DFT results

Calculations on orthorhombic Pd4Hg3 in Immm with DFT-PBEsol yield a volume per atom of 17 A^3/atom.
Calculations on orthorhombic Cu2HgSnSe2Te2 in Fmm2 with DFT-PBEsol yield a volume per atom of 27 A^3/atom.
Measurements on SrGa2O4 (P21/c) find a volume of 14.42 Å³/atom (diffraction). Calculations on cubic SrGa2O4 in Fd-3m with SOGGA11 yield a volume per atom of 13 A^3/atom.
With DFT (r2SCAN), we obtain for Sc2S3 in R-3c a volume per atom of 21 A^3/atom.
Calculations on tetragonal CuAg2InTiSe4 in P-42m with DFT (r2SCAN) yield a volume per atom of 27 A^3/atom.
Calculations on MgZn2SSe2 in Cm with DFT (r2SCAN) yield a volume per atom of 23 A^3/atom.
With DFT (r2SCAN), we obtain for triclinic Cd2SnSe3S in P1 a volume per atom of 28 A^3/atom.
With hybrid DFT (HSE06), we obtain for orthorhombic Sc2PAsO8 in Cmmm a volume per atom of 10 A^3/atom.
Calculations on triclinic Pt7Ni4 in P-1 with MEAM (force field) yield a volume per atom of 14 A^3/atom.
Calculations on cubic MgTiAuAg in F-43m with r2SCAN+rVV10 yield a volume per atom of 17 A^3/atom.
Calculations on CdHg2Zn2Te5 in I-4m2 with DFT-PBEsol yield a volume per atom of 32 A^3/atom.
Calculations on BaSe2S in P-421m with hybrid DFT (HSE06) yield a volume per atom of 28 A^3/atom.
Calculations on Zr6Bi2SbO6 in Fmmm with DFT-PBEsol (remark: doubtful: it relaxed to a cell whose proportions differ from the given one's by over 8%) yield a volume per atom of 16 A^3/atom.
With MACE-MPA-0+D3(BJ) (machine-learned potential), we obtain for tetragonal Rb2CuAuCl2Br4 in I4/mmm a volume per atom of 30 A^3/atom.
Calculations on tetragonal Pd4Au3Sn in I4/mmm with DFT (r2SCAN) yield a volume per atom of 16 A^3/atom.
In the lab, PdPb2 (I4/mcm) shows a volume of 22.95 Å³/atom (diffraction). Calculations on tetragonal PdPb2 in I4/mcm with DFT-PBEsol yield a volume per atom of 23 A^3/atom.
With DFT-PBEsol, we obtain for Ir4Ni5 in I4/mmm a volume per atom of 12 A^3/atom.
Calculations on antifluorite Mg2Ge in Fm-3m with vdW-DF yield a volume per atom of 23 A^3/atom.
Calculations on hexagonal ErNi3Si2 in P6/mmm with hybrid DFT (HSE06) (remark: doubtful: the cells may be in different spin or electronic states, so their differences needn't come from the stated change) yield a volume per atom of 14 A^3/atom.
With DFT (r2SCAN), we obtain for tetragonal Ti3WFe2 in P4/mmm a volume per atom of 14 A^3/atom.
Calculations on trigonal La3ZnIn2 in P-3m1 with DFT-PBEsol yield a volume per atom of 28 A^3/atom.
Calculations on V8Ga2PbSi in I4/mmm with MS-PBEl yield a volume per atom of 14 A^3/atom.
With DFT-PBEsol, we obtain for tetragonal Co3IrPt4Si4 in I-42m a volume per atom of 13 A^3/atom.
With DFT (r2SCAN), we obtain for hexagonal La2CrAl3 in P63/mmc a volume per atom of 23 A^3/atom.
Calculations on monoclinic TaNb3As2P2 in Cm with DFT-PBEsol yield a volume per atom of 16 A^3/atom.
Calculations on rhombohedral Y4SeS2 in R-3m with DFT-PBEsol yield a volume per atom of 23 A^3/atom.
With Stillinger-Weber (force field), we obtain for HgZnSSe in Pm a volume per atom of 24 A^3/atom.
Calculations on monoclinic YLu3W4N12 in C2 with DFT (r2SCAN) yield a volume per atom of 15 A^3/atom.
With DFT (r2SCAN), we obtain for triclinic Cd4ZnSe2S3 in P1 a volume per atom of 25 A^3/atom.
With DFT (r2SCAN), we obtain for FeBiO4 in I41md a volume per atom of 12 A^3/atom.
Calculations on monoclinic Ba3Ag4In2 in C2/m with DFT-PBEsol yield a volume per atom of 29 A^3/atom.
Calculations on monoclinic Ti2Fe3Pt4 in C2/m with EAM (force field) yield a volume per atom of 14 A^3/atom.